HSE06@PBE gives Ga2SeS (space group P-6m2) (P-6m2 order with 0% unlike pairs) a theoretical band gap Eg of 1.9 eV. HSE06@PBE gives Rb₂PNO₆ (space group Pm) (on the lattice of K2PNO6) a theoretical band gap Eg of 5.2 eV. LDA (VWN) gives GeBi3SbTe7 (space group P3m1) (at 4 GPa) a theoretical band gap Eg of 0.2 eV. LDA gives zinc telluride a theoretical band gap Eg of 1.1 eV. In experiments on ZnTe (F-43m), the band gap is 2.26 eV (cubic, 300 K). HSE gives rocksalt ytterbium monoxide a theoretical band gap Eg of 0.5 eV. In experiments on YbO (Fm-3m), the band gap is 0.25 eV (film, optical absorption). HSE06@PBE predicts that a freestanding sheet of WSSe (-1.6% biaxial strain in its plane) has a theoretical band gap Eg of 2.3 eV. GW (G0W0@PBE) gives SnGeO2 (space group P4mm) a theoretical band gap Eg of 1.2 eV. PBE+D3(BJ) gives NbMoSe2Te2 (space group Pm) a theoretical band gap Eg of 0.0 eV.